Simulation summary

r2SCAN meta-GGA predicts that cubic RbAuCl2 (space group Pa-3, #205) has a theoretical density of 4.43 g/cc, an energy above the convex hull of competing phases of 20 meV atom⁻¹ and a cohesive energy (E_coh) of 2.99 eV per atom.
HSE06+D3 gives α-BiFeO3 a largest atomic magnetic moment of 3.92 μB, a Js of 0.00 T and an energy gain of the FM state over the most stable alternative spin configuration of -205 meV per magnetic atom. In experiments on it, the ordered moment is 3.7 μB (perovskite, for Fe, neutron diffraction). In experiments on BiFeO3 (rhombohedral R3c), the saturation magnetisation is 0.0149 T (film, 298 K, weak ferromagnetism, maximum field 30 kOe, substrate contribution subtracted, magnetic hysteresis loop).
r2SCAN+U gives monoclinic Y2CuTiO6 (space group P21/c, #14) a heat of formation of -3.2 eV per atom.
r2SCAN meta-GGA predicts that monoclinic TaIr3Ge4 (space group Pm, #6) (treated as non-magnetic) has a calculated Eg of 0.0 eV.
DFT (PBE) predicts that cubic CaAu2 (space group Fd-3m, #227) has a calculated Eg of 0.0 eV.
r2SCAN+U predicts that trigonal KFeO2 (space group P3221, #154) has a theoretical density of 3.31 g/cc and an energy above the convex hull of competing phases of 36 meV atom⁻¹.
DFT (PBE) gives orthorhombic CeRe4Al2 (space group Cmmm, #65) an atomic volume of 18 A^3/atom.
r2SCAN+rVV10 gives rock-salt SnTe (space group Fm-3m, #225) a calculated Eg of 0.0 eV. Experimentally, SnTe (Fm-3m) has a band gap of 0.18 eV (rock salt).
r2SCAN+rVV10 predicts that K2BaSrAs2 (space group P21/m) has a heat of formation of -1.0 eV per atom.
r2SCAN meta-GGA predicts that triclinic CaReO3 (space group P-1, #2) has a theoretical density of 7.34 g/cc, an energy above the convex hull of competing phases of 129 meV atom⁻¹ and a cohesive energy (E_coh) of 5.84 eV per atom.
r2SCAN meta-GGA predicts that orthorhombic La2B3C5 (space group Amm2, #38) has a heat of formation of -0.3 eV per atom.
DFT (PBE) predicts that Nb7Ni6 (space group R-3m) has a theoretical density of 8.78 g/cc, an energy above the convex hull of competing phases of -10 meV atom⁻¹, a cohesive energy (E_coh) of 6.18 eV per atom and an electronic density of states at the Fermi level N(EF) of 1.10 per eV per atom.
r2SCAN+D4 gives NH4N5S4O (space group C2/m) a net magnetization of 0.0 Bohr magnetons per atom.
a learned potential, which relaxed it where DFT didn't gives orthorhombic NaLiP2O6 (space group C222, #21) a MLIP equilibrium volume V0 of 13.30 A^3/atom, a formation energy after relaxation with a machine-learned potential only of -2.482 eV per atom and a MLIP hull distance at the MLIP-optimized geometry of 79 meV atom⁻¹.
r2SCAN meta-GGA predicts that PaZrAs2 (space group R-3m) (no spin) has a heat of formation of -1.3 eV per atom.
r2SCANh predicts that LiCaSb (space group Pnma) has a calculated Eg of 1.4 eV.